Formula  Space group  Case  Functional  V/N [Å^3/atom]  observed
CuAgAl2S2Te2  P1  P1 order with 58% unlike pairs  MACE-MPA-0 (machine-learned potential)  24.8  -
Nb4Te5S3  Cm  -  rVV10  25.3  -
C10H8N2S2  P21/c  at 1.5 GPa  r2SCAN+D4  9.7  C10H8N2S2 (P21/c) at ambient pressure: volume 10.94 Å³/atom (153 K, diffraction)
InGa7Te2Se6  P3m1  P = 6 GPa  PET-OMAD-S+D3(BJ) (machine-learned potential)  22.0  -
C4Br4S3  P-1  P = 3 GPa  rVV10  19.6  -
rhombohedral LaAlO3  R-3c  -  DFT (PBEsol)  10.8  volume 11.05 Å³/atom (diffraction)
WN (tungsten mononitride)  P63/mmc  -  rSCAN  10.0  WN (P-6m2): volume 10.23 Å³/atom (diffraction)
InGa2Sc3N6  Amm2  -2% biaxial strain parallel to (001)  DFT (PBEsol)  12.5  -
GaAl2Sb3  P3m1  P3m1 ordering, 17% unlike pairs  r2SCAN meta-GGA  29.3  -
HBr (hydrogen bromide)  P63/mmc  -  rev-vdW-DF2  17.7  HBr (Cmc21): volume 23.36 Å³/atom (diffraction)
CuRhF6  P-3  -  SevenNet-l3i5 (machine-learned potential)  12.5  -
Pb4Sn2S3Se3  Cm  -1.5% biaxial strain in the (100) plane  PET-OMAD-S (machine-learned potential)  26.2  -